First-principles data

## ordered Hf2ZrSi0.5Ge0.5O8 in No. 115
MACE-MPA-0+D3(BJ) (machine-learned potential) results
wavenumber of the lowest-lying optical phonon at the Brillouin zone centre (negative if imaginary): -70.81 1/cm

## Zr2Ni2In in P4/mbm
GGA-PBE results
enthalpy of formation: -0.5 eV per atom

## ordered Hg0.5Zn0.5Se in No. 164
PET-OMAD-S+D3(BJ) (machine-learned potential) results
wavenumber of the lowest-lying optical phonon at the Brillouin zone centre (negative if imaginary): 15.76 1/cm

## Hf4RuN5 in No. 139
LAK results
remark: doubtful: it includes the strain energy of another functional's geometry
enthalpy of formation: -1.5 eV per atom

## ordered WGe0.2Si1.8 in No. 42, -0.8% [010] uniaxial strain
PET-MAD-S 1.6 (machine-learned potential) results
cell volume per atom: 13 Å3/atom

## ordered MgSn0.5Ge0.5O3 in No. 146
GGA-PBEsol results
cell volume per atom: 11 Å3/atom

## ordered Si0.5Ge0.375Sn0.125 in No. 8, +1.6% [010] uniaxial strain
GGA-PBE results
cell volume per atom: 24 Å3/atom

## HfSe3, sheet, on the lattice of HfTe3
GGA-PBEsol results
conduction band minimum below the vacuum level: 4.6 eV

## ordered AgLiTa1.5Nb0.5O6 in No. 146, -0.8% (0001) biaxial strain
PET-OMat-S (machine-learned potential) results
cell volume per atom: 12 Å3/atom

## ordered Na0.4Li0.6F in No. 139, -1.5% (001) biaxial strain
GGA-PBEsol results
electron effective mass: 0.79 m0

## In2AlAsSb2 in No. 156
GGA-PBEsol results
remark: doubtful
electronic density of states near the Fermi level (within about 0.2 eV): 0.045 states/eV per atom

## cubic Cs2AgInCl6, +1% [111] uniaxial strain
GGA-PBEsol results
cell length a: 10.39 angstrom
D_calc: 4.151 g/cc
mean nearest-neighbor separation: 2.771 angstrom
minimum distance from Ag to its nearest neighbors: 2.662 angstrom
d_max from Ag to its first coordination shell: 2.662 angstrom
mean lateral strain ε_lat: -0.339 %
expt.: unstrained Cs2AgInCl6 (cubic double perovskite (elpasolite), Fm-3m): a = 10.47 Å (300 K, powder XRD)

## 4H-ZnS in No. 186, P63mc (form 1) before relaxation
HSE06@PBE results
computed lowest direct band-gap energy E_dir: 3.184 eV
expt.: band gap = 3.85 eV (4H)

## RbLi4La in P6/mmm
r2SCAN+rVV10 results
cell volume per atom: 37 Å3/atom

## beta-Sn3N4
MACE-MPA-0+D3(BJ) (machine-learned potential) results
compression modulus: 139 GPa
expt.: Sn3N4 (Fd-3m): bulk modulus = 158 GPa (powder, high-pressure X-ray diffraction in argon)

## PbLaAl2O6 in No. 155
SCAN results
electronic density of states near the Fermi level (within about 0.2 eV): 0.241 states/eV per atom

## Mn2FeTe3 in No. 167, -3% (0001) biaxial strain
PET-OMat-S (machine-learned potential) results
remark: doubtful: it relaxed to a cell whose proportions differ from the given one's by over 8%
cell volume per atom: 21 Å3/atom

## HfNbCN in No. 160
WC results
electronic density of states near the Fermi level (within about 0.2 eV): 0.337 states/eV per atom
average Fermi velocity: 6.559 10⁵ m/s

## Pt2Ge in Pnma, on the lattice of Co2Ge
GGA-PBEsol results
electronic density of states near the Fermi level (within about 0.4 eV): 0.307 states/eV per atom

## MoSeS, sheet
HSEsol results
computed band gap Eg: 2.2 eV

## PbI2 in No. 136
HSE results
computed lowest direct band-gap energy E_dir: 2.898 eV
expt.: PbI2 (hexagonal, P-3m1): band gap = 2.57 eV

## HfTiC2 in Pmmn
PET-OMAD-S (machine-learned potential) results
enthalpy of formation: -0.9 eV per atom

## monoclinic GaAlO3
PET-OMat-S (machine-learned potential) results
cell volume per atom: 10 Å3/atom

## trigonal Te in P3121, +1% biaxial strain in the (0001) plane
GGA-PBEsol results
remark: without LO-TO splitting
highest-frequency Γ mode without LO–TO splitting: 127 1/cm
expt.: unstrained Te (P3121): highest zone-centre phonon = 141.2 cm⁻¹ (powder, Raman)

## ScNbSb2Cl2 in No. 187, using the ScNbAs2Cl2 cell parameters
PBE+D3(BJ) results
mean nearest-neighbor separation: 2.744 angstrom
average nearest-neighbor distance at the 9-coordinate Sb site: 3.087 angstrom

## Ru2CoNi in No. 225, at 6 GPa
LDA results
cell volume per atom: 11 Å3/atom

## Al2NP in No. 156
GGA-PBE results
compression modulus: 111 GPa

## CsKCdSe2 in No. 115
vdW-DF-C09 results
remark: without LO-TO splitting
highest-frequency Γ mode without LO–TO splitting: 151 1/cm

## ZrAg in No. 166
r²SCAN results
D_calc: 8.260 g/cc
mean nearest-neighbor separation: 3.003 angstrom
cell length a: 3.003 angstrom
c-axis lattice parameter: 15.37 angstrom
smallest separation between any silver atom and another atom: 3.003 angstrom

## InP in No. 194
LDA results
cell volume per atom: 21 Å3/atom
expt.: InP (F-43m): volume = 25.41 Å³/atom (diffraction)

## h-ScN in No. 194
LAK results
cell volume per atom: 14 Å3/atom
expt.: ScN (Fm-3m): volume = 11.46 Å³/atom (diffraction)

## ordered Ti0.5Zr0.5O2 in No. 166, at 9 GPa
GGA-PBE results
electron effective mass: 0.95 m0